First-principles data

compound	space group	system	functional	result	lab value
monoclinic GaAlSb2O8	P2, #3	+0.5% biaxial strain in the (001) plane	r²SCAN	lowest q = 0 optical phonon frequency ν_opt (minus sign if imaginary) 175.6 cm⁻¹; ⟨ε∞⟩ 3.966; n_avg (long-wavelength limit, mean over directions) 1.992	-
HfTiSe4	P2/m	-2% biaxial strain in the (100) plane	optB88-vdW	near-Fermi-level density of states (DOS, window half-width ≈ 0.2 eV) 0.211 states/eV per atom; elastic strain energy 8.197 meV atom⁻¹; average in-plane stress (σxx + σyy)/2 (tensile > 0) -2.762 GPa	-
monoclinic GaIn3TeSe2S	Pm, #6	-	r²SCAN	computed bandgap energy 1.3 eV	-
CuAu-type IrNb	-	+1.6% biaxial strain in the (110) plane, other dimensions held	GGA-PBEsol	lowest q = 0 optical phonon frequency ν_opt (minus sign if imaginary) 136.0 cm⁻¹	-
orthorhombic ZnPt3O6	Cmmm, #65	-	GGA-PBEsol	lowest q = 0 optical phonon frequency ν_opt (minus sign if imaginary) 103.5 cm⁻¹; direction-averaged lattice contribution to the thermal conductivity at 300 K 24.88 W/(m·K); lattice thermal conductivity (κxx + κyy + κzz)/3 at 300 K with one isotope per element 25.35 W/(m·K)	-
tetragonal HfO2 (hafnium oxide)	P42/nmc, #137	+1.2% biaxial strain in the (100) plane	rev-vdW-DF2	mean atomic volume 11 Å^3/atom	unstrained HfO2 (P21/c): volume 11.53 Å³/atom (diffraction)
tetragonal Ag2SrS2	I4/mmm, #139	-	GGA-PBEsol	mean atomic volume 20 Å^3/atom	-
tetragonal Y2SiTe	P4/mmm, #123	-	HSE	lowest q = 0 optical phonon frequency ν_opt (minus sign if imaginary) 66.10 cm⁻¹	-